GGA-PBEsol gives SnGe$_2$WO$_8$ [Cmm2] an a of 6.465 angstrom, a length of lattice vector b of 6.466 angstrom, a cell parameter along the c axis of 6.219 angstrom, a density of 7.355 g/cm^3 and a mean nearest-neighbour (NN) spacing of 1.955 angstrom.
GGA-PBE predicts that cubic Y2O3 [Ia-3] has an a of 10.66 angstrom, a density of 4.950 g/cm^3 and a mean nearest-neighbour (NN) spacing of 2.264 angstrom. As measured, Y2O3 (Ia-3) has a = 10.621 Å (cubic) and a density of 5.03 g/cm³ (cubic, X-ray density).
GGA-PBE gives a sheet of VNbS4 an a of 3.282 angstrom, a length of lattice vector b of 5.665 angstrom, a mean nearest-neighbour (NN) spacing of 2.411 angstrom, an out-of-plane distance between the outermost atoms of 3.102 angstrom, a minimum first-shell distance around S of 2.402 angstrom and a first-shell S bond distance (max.) of 2.467 angstrom.
PBE+D3(BJ) gives Ga$_4$TeSe$_3$ [P3m1] (uniaxially strained by +2.4% along [11$\bar{2}$0]) an a of 3.865 angstrom, a cell parameter along the c axis of 16.03 angstrom, a density of 5.081 g/cm^3, a mean nearest-neighbour (NN) spacing of 2.492 angstrom, a minimum first-shell distance around Ga of 2.446 angstrom and a first-shell Ga bond distance (max.) of 2.633 angstrom.
GGA-PBEsol gives CsLaAsCl [R3m] an a of 4.442 angstrom, a cell parameter along the c axis of 24.36 angstrom, a density of 4.573 g/cm^3 and a mean nearest-neighbour (NN) spacing of 3.122 angstrom.
GGA-PBEsol predicts that Pt$_3$Ta$_2$Se$_8$ [Pbam] ((001) biaxial strain, ε = -2%) has an a of 10.63 angstrom, a length of lattice vector b of 14.73 angstrom, a cell parameter along the c axis of 3.573 angstrom, a density of 9.369 g/cm^3, a mean nearest-neighbour (NN) spacing of 2.471 angstrom and a minimum first-shell distance around Pt of 2.416 angstrom.
r²SCAN predicts that CoV$_2$RuO$_6$ [R3] ((0001) biaxial strain, ε = +2%) has an a of 5.029 angstrom.
GGA-PBEsol gives stannite Cu$_2$CdSiTe$_4$ [I$\bar{4}$2m] an a of 6.100 angstrom, a cell parameter along the c axis of 11.79 angstrom, a density of 5.892 g/cm^3, a mean nearest-neighbour (NN) spacing of 2.583 angstrom, a minimum first-shell distance around Si of 2.555 angstrom and a first-shell Si bond distance (max.) of 2.555 angstrom. Experimentally, Cu2CdSiTe4 (I-42m) has a = 6.11, c = 11.811 Å (stannite, 300 K) and a density of 5.8811 g/cm³ (tetragonal, calculated from X-ray cell).
GGA-PBEsol gives AgCuCl$_2$ [R$\bar{3}$m] an a of 3.582 angstrom, a cell parameter along the c axis of 19.16 angstrom, a density of 5.669 g/cm^3 and a mean nearest-neighbour (NN) spacing of 2.556 angstrom.
rev-vdW-DF2 predicts that SnGe$_3$Se$_2$Te$_2$ [Pm] ((001) biaxial strain, ε = -1%) has an a of 4.242 angstrom, a length of lattice vector b of 4.108 angstrom, a cell parameter along the c axis of 12.09 angstrom, a density of 5.947 g/cm^3, a mean nearest-neighbour (NN) spacing of 2.699 angstrom and a minimum first-shell distance around Se of 2.575 angstrom.
DFT-LDA predicts that ZrCo6Ge6 [P6/mmm] (-0.8% biaxial strain in the (11-20) plane) has an a of 4.926 angstrom, a cell parameter along the c axis of 7.552 angstrom, a density of 9.151 g/cm^3, a mean nearest-neighbour (NN) spacing of 2.387 angstrom, a minimum first-shell distance around Co of 2.359 angstrom and a first-shell Co bond distance (max.) of 2.579 angstrom. When unstrained ZrCo6Ge6 (P6/mmm) is measured, a = 5.061, c = 7.808 Å (diffraction) and the density is 8.45 g/cm³.
PBE+D3(BJ) predicts that HfGeTe$_4$ [Cmc2$_1$] ((010) biaxial strain, ε = +0.75%) has an a of 3.991 angstrom, a length of lattice vector b of 15.49 angstrom, a cell parameter along the c axis of 10.96 angstrom, a density of 7.465 g/cm^3, a mean nearest-neighbour (NN) spacing of 2.742 angstrom and a minimum first-shell distance around Hf of 2.805 angstrom. Measurements on HfGeTe4 (Cmc21) find a = 3.979, b = 15.953, c = 10.973 Å (290 K, diffraction, on the paper's own axes). Measurements on unstrained HfGeTe4 (orthorhombic, Cmc21) find a density of 7.35 g/cm³ (113 K, X-ray density).